Task: estimate the r2SCAN meta-GGA result for Ti2Ni4Al3 (P-3m1).
Answer: formation energy per atom -0.54 eV atom⁻¹

Task: estimate the r2SCAN meta-GGA result for Ti2Ni9Zn (P4/mmm) (remark: metallic, and in good metals electrons carry most of the heat).
Answer: B/G ratio 2.07, longitudinal acoustic velocity 6.33 km s⁻¹, transverse wave speed cT 3.43 km s⁻¹, mean sound velocity vm 3.83 km s⁻¹, Debye temperature TD 508 K and minimum lattice thermal conductivity 1.5 W/(m K)

Task: estimate the r2SCAN meta-GGA result for Ni5ZnGa4 (P4/mmm).
Answer: Zn-site Vzz 0.61 ×10²¹ V/m², asymmetry parameter of the electric field gradient at Zn 0.00, modulus of the zinc nuclear quadrupole coupling e²Qq/h 1.81 MHz and highest nuclear quadrupole resonance frequency of zinc 0.544 MHz

Task: estimate the r2SCAN meta-GGA result for Sc2GaB2 (Cmmm).
Answer: volume 13.3 Å3/atom

Q: What does r2SCAN meta-GGA give for V2PtN (Cmcm)?
A: The volume is 11.5 Å3/atom.

Task: estimate the r2SCAN+rVV10 result for AuSb4Te7 (P-3m1).
Answer: spectral width of the hyperbolic regime 0.00 eV and mean imaginary part of the interband dielectric function from 800 to 2500 nm 37

Task: estimate the HSE06 hybrid DFT result for Rb2Hg2CrBr4 (I4/mmm).
Answer: calculated energy band gap 1.89 eV

Task: estimate the r2SCAN meta-GGA result for V4FeRu3 (Pmmm).
Answer: formation energy per atom -0.25 eV atom⁻¹

Task: estimate the r2SCAN+rVV10 result for C15H11NO2S6 (P-1).
Answer: electron effective mass me* at 12° to [10−1] 5.1 m0, electron effective mass me* at 10° to [110] 10 m0 and electron effective mass me* at 18° to [1−11] 32 m0

Q: What does r2SCAN meta-GGA give for Rb2ScSi4O10F (I4/m)?
A: The effective mass of electrons in the (001) plane is 0.53 m0 and the electron m* (∥ c) is 0.50 m0.

Task: estimate the r2SCAN meta-GGA result for MgCu4Ag (F-43m).
Answer: ε2 at 0.5 eV excluding the intraband (Drude) term 110, ε2 at 0.75 eV excluding the intraband (Drude) term 88, ε2 at 1 eV excluding the intraband (Drude) term 36, ε2 at 1.25 eV excluding the intraband (Drude) term 18, ε2 at 1.5 eV excluding the intraband (Drude) term 9.4 and ε2 at 2 eV excluding the intraband (Drude) term 7.0

Task: estimate the r2SCAN+rVV10 result for Rb2NaCu2Cl6 (C2/m).
Answer: volume 26.9 Å3/atom

Q: What does r2SCAN meta-GGA give for CaPt2In7 (I4/mmm)?
A: The volume is 23.7 Å3/atom.

Q: What does r2SCAN+rVV10 give for Cs3AlTe3 (P21/c)?
A: The volume is 44.3 Å3/atom.
In experiments on it, the volume is 44.95 Å³/atom (293 K, diffraction).

Task: estimate the r2SCAN meta-GGA result for Nb12ZnSn3 (Pmmm).
Answer: Nb 4d orbital occupancy per atom 4.3, occupied Nb 4d band center relative to the Fermi level -1.82 eV, Zn 3d orbital occupancy per atom 9.9, occupied Zn 3d band center relative to the Fermi level -6.94 eV, Sn 5s orbital occupancy per atom 1.2 and occupied Sn 5s band center relative to the Fermi level -8.40 eV

Task: estimate the r2SCAN shifted to the HSE06 gap result for Li8ZrO6 (R-3).
Answer: direct absorption onset at α = 1 μm⁻¹ 6.93 eV, calculated offset of the absorption onset above the band gap 0.28 eV, direct absorption onset at α = 10 μm⁻¹ 7.02 eV, direct absorption coefficient at 589 nm 0.00 per μm and limiting efficiency of a 0.5-micrometre-thick solar cell based on the direct absorption spectrum 0.0 %